Calculated properties

Formula  Space group  System  Functional  Remark  Result  experiment
orthorhombic W2MoO9 (tungsten molybdenum oxide)  No. 65  +2.25% shear strain between [001] and [010]  PET-MAD-S 1.6 (machine-learned potential)  -  elastic strain energy 1.424 meV per atom; shear stress σs 1.333 GPa  -
trigonal PbSb4Te7  No. 164  -  rVV10  doubtful: the gap is so narrow that the bands may be crossed or inverted  calculated lowest direct bandgap 0.076 eV  -
monoclinic sodium chromium oxide  No. 12  +1.5% biaxial strain in the (001) plane  PBEsol  -  average volume per atom 10.2 Å^3/atom  -
hexagonal diamond elemental silicon  No. 194  -0.75% biaxial strain in the (0001) plane  SCC-DFTB (tight binding)  -  average volume per atom 20.1 Å^3/atom  unstrained Si (Fd-3m): volume = 20.02 Å³/atom (300 K, diffraction)
trigonal ordered Mg2Ge0.5Si0.5O4  No. 156  -  SevenNet-0 (machine-learned potential)  -  formation enthalpy -2.55 eV/atom  -
cubic caesium hexachlororuthenate(IV)  No. 225  +0.75% uniaxial strain along [001]  CHGNet 0.3.0 (machine-learned potential)  -  elastic strain energy 0.044 meV per atom; uniaxial stress (tension positive) 0.050 GPa  -
cubic CCa3Te  No. 221  -1.5% uniaxial strain along [001]  RPBE  -  lowest q = 0 optical phonon frequency ν_opt (minus sign if imaginary) 50.90 cm^-1  -
ZrSnS4 (zirconium tin sulfide)  -  atomically thin sheet  LDA  -  E_vac − E_CBM 6.58 eV  -
ZrTiO4  P21/m  at 5 GPa  PET-OMat-S (machine-learned potential)  -  average volume per atom 11.0 Å^3/atom  -
rhombohedral ordered Ta0.4Nb0.6N  No. 166  at 5 GPa  r2SCAN  -  volume change -1.482 %  -
tetragonal La2MoFeSn2 intermetallic  No. 115  -  SevenNet-0 (machine-learned potential)  -  formation enthalpy -0.32 eV/atom  -
rhombohedral ordered LiTa0.5Nb0.5O3  No. 146  -  LDA  doubtful  conduction-band effective mass 1.30 m_0  -